- open-framework Si (Si24) in Cmcm, +2.25% shear strain between [010] and [001]: GFN1-xTB (tight binding) (remark: without LO-TO splitting) top zone-centre optical mode 477 cm-1; vs experiment: unstrained Si (diamond cubic, Fd-3m): highest zone-centre phonon = 520.4 cm⁻¹ (Raman spectroscopy)